{"compound": "CuAu-ordered copper aluminum diselenide", "method": "hybrid DFT (HSE06)", "theoretical band gap [eV]": 1.91, "experiment": "CuAlSe2 (chalcopyrite, I-42d): band gap 2.67 eV"}
{"compound": "Bi2As", "space_group": "Imma", "method": "r2SCAN+rVV10", "theoretical band gap [eV]": 0.00}
{"compound": "NiO2", "space_group": "Pnnm", "method": "hybrid DFT (HSE06)", "theoretical band gap [eV]": 0.58}
{"compound": "ZnSb2", "space_group": "I-42d", "method": "hybrid DFT (HSE06)", "theoretical band gap [eV]": 0.82}
{"compound": "LiYF4", "space_group": "I41/a", "method": "an optimally tuned hybrid with spin-orbit coupling", "theoretical band gap [eV]": 13.44, "experiment": "band gap 10.5 eV"}
{"compound": "Bi4In6Ga6O21", "space_group": "Cm", "method": "DFT (r2SCAN)", "theoretical band gap [eV]": 0.00}
{"compound": "TaOI3", "space_group": "P21/m", "method": "hybrid DFT (HSE06)", "theoretical band gap [eV]": 2.26}
{"compound": "r-BN", "space_group": "R3m", "method": "an optimally tuned hybrid", "theoretical band gap [eV]": 6.60, "experiment": "optical gap 5.95 eV (3-layer polytype, 8 K, micro-photoluminescence)"}
{"compound": "Sr4Bi2Te", "space_group": "I-42d", "method": "G0W0 with spin-orbit coupling", "theoretical band gap [eV]": 1.45}
{"compound": "Sc4TiO8", "space_group": "Amm2", "method": "DFT (r2SCAN)", "theoretical band gap [eV]": 3.75}
{"compound": "Sr3Ca6Sn2GeS12", "space_group": "Pmm2", "method": "r2SCAN+rVV10", "theoretical band gap [eV]": 0.87}
{"compound": "NaLiTlSb", "space_group": "P4/nmm", "method": "hybrid DFT (HSE06)", "theoretical band gap [eV]": 0.82}
{"compound": "L11 PtCu", "space_group": "R-3m", "method": "DFT (r2SCAN)", "theoretical band gap [eV]": 0.00}
{"compound": "LiSiP3", "space_group": "P-421m", "method": "hybrid DFT (HSE06)", "theoretical band gap [eV]": 1.50}
{"compound": "Ga2AlAs3", "space_group": "P3m1", "method": "HSEsol", "theoretical band gap [eV]": 1.67}
{"compound": "GaGeAsS", "space_group": "P-6m2", "method": "DD-r2SCANH with spin-orbit coupling", "theoretical band gap [eV]": 1.31}